Mo3NbTe8 (Pm) by r2SCAN+D3(BJ)-ATM → average DOS within approximately ±0.4 eV of the Fermi level 0.306 states/eV per atom
Si7C4Ge3 (Imm2) by PET-OMAD-S (machine-learned potential) → incompressibility 133 GPa
ε-GaTe (P-6m2), free-standing 2D crystal, thickness 1 layer by PET-OMat-S+D3(BJ) (machine-learned potential) → heat of formation -0.24 eV atom⁻¹
RhLi4H4 (I4/m) by PBEsol → a 6.231 Å, lattice parameter c 4.025 Å [experimental value: a = 6.36 Å (single crystal, single-crystal X-ray precession photographs)]
Nb2WMo2 (R-3m), (0001) surface, 13.8 Å film by PBEsol → surface energy 3.53 J m-2
Zr3Si2GeN8 (C2) by PBE → D_calc 4.929 g/cm³, average nearest-neighbour interatomic distance 1.823 Å, a 9.527 Å, b-axis length 7.449 Å, lattice parameter c 6.721 Å, conventional unit cell angle β 133.4 deg
ZnMg4O5 (R-3m), N at the O position (site 3 of 3), site fraction 1/20 by PBE+D3 → net spin magnetisation per cell 1 μ_B, max. atomic spin moment m_s 0.554 μ_B
rock-salt KCl (Fm-3m), Se substituting for Cl, 1 in 16 by PBE → net spin magnetisation per cell 1 μ_B, max. atomic spin moment m_s 0.351 μ_B